Simulation summary

La2NiGaSb4 in P-4m2, #115
functional: PET-OMat-S (machine-learned potential)
remark: without LO-TO splitting
highest optical phonon frequency at Γ: 172 1/cm

ordered Hf0.25Zr0.75O2 in C2/m, #12
functional: PBE
average of the 6 shortest interatomic distances from the Zr site: 2.111 Å

SnZnO2 in P4mm, #99
functional: LDA
orientationally averaged effective hole mass (harmonic average): 0.826 m0

Ru2Cu3 in R-3m
functional: SevenNet-l3i5 (machine-learned potential)
volume per atom: 13.0 A^3/atom

SnMoS4 in P-6m2, #187, +3% uniaxial deformation along [0001]
functional: PBE+D3(BJ)
remark: doubtful: the gap is so narrow that the bands may be crossed or inverted
computed lowest direct band-gap energy E_dir: 1.172 eV

cubic perovskite LaAlO3, at the lattice parameters of YAlO3
functional: MACE-MPA-0 (machine-learned potential)
incompressibility: 267 GPa
measured: unstrained LaAlO3 (R-3c): bulk modulus = 190 GPa

spinel CoGa2O4
functional: PBEsol
orientationally averaged effective hole mass (harmonic average): 3.121 m0

ordered In0.5Ga0.5N in P6_3mc, #186
functional: PBEsol
volume per atom: 12.5 A^3/atom

ordered PdTe0.5Se1.5 in P2_1, #4
functional: r²SCAN
computed E_g: 0.00 eV

TiO2 in Pca21, on the lattice of HfO2
functional: HSE06
computed lowest direct band-gap energy E_dir: 3.462 eV
measured: unstrained TiO2 (anatase, I41/amd): smallest direct gap = 3.5 eV

face-centered cubic Nb
functional: ADP (force field)
volume per atom: 17.3 A^3/atom
measured: Nb (Im-3m): volume = 17.98 Å³/atom (diffraction)

PdNiAgIn2 in P3m1, +0.75% biaxial strain in the (0001) plane
functional: PBEsol
volume per atom: 17.9 A^3/atom

SiO2 in Ima2, #46, -1% uniaxial deformation along [100]
functional: HSE06@PBE
computed E_g: 7.43 eV
measured: unstrained SiO2 (hexagonal, P3121): band gap = 8.9 eV (direct)

Cd2HgS2Se in P3m1, #156, +0.8% (0001) biaxial strain
functional: Stillinger-Weber (force field)
volume per atom: 26.1 A^3/atom

GeC3O8 in C2, #5, +3% axial strain along [100] at fixed cross-section
functional: r²SCAN
electron effective mass m*: 0.87 m0

MgPtO2 in R-3m, #166
functional: PET-OMat-S (machine-learned potential)
remark: without LO-TO splitting
highest optical phonon frequency at Γ: 438 1/cm